## orthorhombic lutetium indium gallium nitride (LuIn2Ga2N5) (Imm2, No. 44)
PET-MAD-S 1.6+D3(BJ) (machine-learned potential) results
enthalpy of formation: -0.6 eV per atom

## tetragonal C2 K1 S2 (I4/mmm, No. 139)
MS0 results
enthalpy of formation: -0.3 eV per atom

## Sc2SeP (R-3m)
HSE06 results
remark: doubtful: it includes the strain energy of another functional's geometry
enthalpy of formation: -1.8 eV per atom

## cubic molybdenum nitride (MoN2) (Fd-3m, No. 227)
rev-vdW-DF2 results
enthalpy of formation: 0.0 eV per atom

## Cu3Au-type Pt3Sn
PBEsol results
enthalpy of formation: -0.4 eV per atom
expt.: formation enthalpy = -200 kJ/mol, or -0.52 eV per atom (give or take 0.022, at 298 K, by direct calorimetry)

## monoclinic ordered CdS0.5Se0.5 (Cm, No. 8)
r2SCAN results
enthalpy of formation: -0.8 eV per atom

## ZnCd3Te4 (R3m)
r2SCAN results
enthalpy of formation: -0.5 eV per atom

## RbHBrI (Pm)
r2SCAN results
enthalpy of formation: -1.1 eV per atom

## hexagonal vanadium gallium tin carbide (V4GaSnC2) (P-6m2, No. 187)
OFR2 results
enthalpy of formation: -0.5 eV per atom

## tetragonal barium aluminum telluride (BaAl2Te4) (I422, No. 97)
PBEsol results
enthalpy of formation: -0.9 eV per atom

## AlPbP (P3m1)
LAK results
remark: doubtful: it includes the strain energy of another functional's geometry
enthalpy of formation: -0.3 eV per atom

## B2Al2NP3 (C2)
r2SCAN results
enthalpy of formation: -0.5 eV per atom